Simulation summary

GGA-PBEsol gives TiAs (space group #194) (shear strain of +1.5% between the [1-100] and [11-20] directions) an average nearest-neighbor distance of 2.532 angstrom, a shortest bond length from As to its first coordination sphere of 2.504 angstrom and a longest As bond length in the first coordination shell of 2.622 angstrom. PBE+U gives LuNiBi (space group #216) (constrained to the LuNiSb lattice) a polycrystalline Poisson's ratio ν (Hill average) of 0.273, a longitudinal wave speed c_L in a polycrystal of 3.963 km s⁻¹, an isotropic aggregate V_S of 2.216 km s⁻¹ and a Θ_D (elastic) of 269.8 K. GGA-PBEsol predicts that InGa5Sb6 (space group R3) has a calculated density of 5.599 g/cm^3, an average nearest-neighbor distance of 2.659 angstrom, a lattice parameter a of 7.545 angstrom, a c of 21.55 angstrom and a ⟨d⟩ from the Sb site to its 4 NNs of 2.678 angstrom. GGA-PBEsol gives Ga2Al2PAs3 (space group Cm) (+2% uniaxial strain along [100]) a m_h* (harmonic average over directions) of 0.173 m_0, an energy relative to the unstrained structure of 3.293 meV atom⁻¹ and a uniaxial stress (tension positive) of 2.580 GPa. r2SCAN+D3(BJ) gives pyrochlore Lu2Zr2O7 (space group #227) a minimum optical phonon frequency ω_min at the Γ point (imaginary modes negative) of 26.76 cm-1. LDA gives B3 AlP a calculated VBM–CBM gap of 1.43 eV. In the lab, it shows a band gap of 2.43 eV (zincblende, 300 K, indirect). GGA-PBEsol predicts that CsKAgTlCl6 (space group #129) has a calculated density of 4.094 g/cm^3, an average nearest-neighbor distance of 2.803 angstrom, a lattice parameter a of 7.389 angstrom, a c of 10.35 angstrom and a ⟨d⟩ from the Tl site to its 6 NNs of 2.620 angstrom. WC gives Rh5B4 (space group #194) (external pressure of 6 GPa) an electronic DOS in a window of about ±0.4 eV centered on the Fermi energy of 0.319 states/eV per atom. rev-vdW-DF2 gives Mn3Ni3AsP2 (space group P-6) (-1.2% biaxial strain in the (0001) plane) a magnetic moment of 0.74 μB per atom. PET-OMAD-S (machine-learned potential) predicts that Ta2W3C2N3 (space group P3m1) (-0.5% biaxial strain in the (0001) plane) has an atomic volume of 10.3 Å³ per atom. HSE06@PBE gives K3GaSe3 (space group #14) (-1.5% (010) biaxial strain) a calculated minimum direct band gap of 3.084 eV. GGA-PBE gives ZrTiV2N4 (space group #10) (-2.4% (001) biaxial strain) (remark: doubtful) an atomic volume of 9.5 Å³ per atom. r²SCAN predicts that TiO2 (anatase) (remark: doubtful: it includes the strain energy of another functional's geometry) has a formation energy of -3.30 eV per atom. When it is measured, the formation enthalpy is -939.7 kJ/mol (anatase, 298 K). GGA-PBE predicts that ordered Hf0.5Ti0.5Si (space group #47) has a formation energy of -0.47 eV per atom. WC gives Na2PtO3 (space group Fddd) (-3% biaxial strain in the (001) plane) (remark: doubtful) an average electron effective mass of 1.80 m_0. GGA-PBE predicts that Si2CGe (space group #115) (remark: without LO-TO splitting) has a highest phonon wavenumber at q = 0 (without LO–TO splitting) of 609 cm-1. GGA-PBEsol predicts that Co5Mo3 (space group #155) (constrained to the W5Mo3 lattice) has an average nearest-neighbor distance of 2.530 angstrom and a mean first-shell distance at the Co site of 2.854 angstrom. GGA-PBE predicts that ordered PbS0.5Te0.5 (space group #25) (+3% (100) biaxial strain, out-of-plane dimension fixed) has an average electron effective mass of 0.15 m_0. MACE-MPA-0 (machine-learned potential) gives V3WSi8 (space group #71) an atomic volume of 13.0 Å³ per atom. GGA-PBE gives SiZrSnS6 (space group P3m1) an electronic DOS in a window of about ±0.2 eV centered on the Fermi energy of 0.328 states/eV per atom. EDIP (force field) predicts that 2H-SiC (+0.75% (0001) biaxial strain) has an energy relative to the unstrained structure of 1.826 meV atom⁻¹ and a mean in-plane stress σ_∥ (positive = tensile) of 3.735 GPa. r²SCAN gives TiSi2C3 (space group I-4m2) (-1% biaxial strain in the (001) plane) an energy relative to the unstrained structure of 2.590 meV atom⁻¹ and a mean in-plane stress σ_∥ (positive = tensile) of -3.739 GPa. GGA-PBE gives TiVMo2N4 (space group #187) an electronic DOS in a window of about ±0.4 eV centered on the Fermi energy of 0.367 states/eV per atom. MACE-MPA-0 (machine-learned potential) predicts that PbBi2SnO6 (space group #146) (remark: without LO-TO splitting) has a highest phonon wavenumber at q = 0 (without LO–TO splitting) of 503 cm-1. GGA-PBE predicts that K4AgAuBi2 (space group C2/m) (+1% biaxial strain in the (100) plane, other dimensions held) has an average electron effective mass of 0.19 m_0. LDA gives PbGe3Se4 (space group Pm) (+3% biaxial strain in the (001) plane) an atomic volume of 24.1 Å³ per atom. PET-OMat-S (machine-learned potential) gives Ti3Hf2C2N3 (space group #160) a Voigt–Reuss–Hill shear modulus of 167.2 GPa, a polycrystalline Young's modulus (Hill) of 410.6 GPa, a C11 of 476.1 GPa, a C12 of 141.0 GPa, a C13 of 142.7 GPa and a C33 of 456.9 GPa. GGA-PBE predicts that Li2NiSn2 (space group #141) has a formation energy of -0.34 eV per atom. LDA gives ZrS2 (space group #225) (remark: doubtful: it includes the strain energy of another functional's geometry) a formation energy of -1.48 eV per atom. Experiment gives ZrS2 (P-3m1) a formation enthalpy of -576.9 kJ/mol (at 298 K). rev-vdW-DF2 gives PtSbSe3 (space group C2/m) (on the lattice of PtSbTe3) an average nearest-neighbor distance of 2.643 angstrom and a mean first-shell distance at the Se site of 2.863 angstrom. TPSS gives TiTaNbC3 (space group #156) (remark: doubtful: it includes the strain energy of another functional's geometry) a relative energy vs. the P-3m1 ordering with 33% heteroatomic pairs of -0.571 meV atom⁻¹. PET-OMAD-S (machine-learned potential) gives Ge2As2STe4 (space group #8) a formation energy of -0.03 eV per atom.